Simulation summary

PBEsol run on Sc3Cu2Ag3 in P-62m finished: elastic constant C44 = 39.58 GPa, Poisson's ratio (Hill average) = 0.320, longitudinal speed of sound in a polycrystal = 4.623 km/s, transverse speed of sound in a polycrystal = 2.381 km/s, elastic Debye temperature = 305.9 K
r2SCAN0 run on 3R-LaCuO2, ε_biax = +3% in the (11-20) plane finished: theoretical band gap = 4.75 eV
r²SCAN run on HfMnIrGe in F-43m finished: volume = 14.6 Å³ per atom
MS0 run on MoSi2 in Pnma finished: formation energy = -0.27 eV per atom [lab value: MoSi2 (I4/mmm): formation enthalpy = -131 kJ/mol (298 K, thermochemical tables)]
PBEsol run on Co4PdNi in Cm finished: net magnetic moment = 1.28 μB per atom
evGW0@r2SCAN run on dolomite CaMgC2O6 finished: theoretical band gap = 9.18 eV
PBEsol+D3 run on KLiMg3O4 in Cm finished: theoretical smallest direct gap = 3.377 eV
r²SCAN run on TaW6Mo in P4/mmm finished: lattice constant a = 4.492 Å, lattice constant c = 6.374 Å, density = 17.82 g/cm³, mean distance to the nearest neighbour = 2.749 Å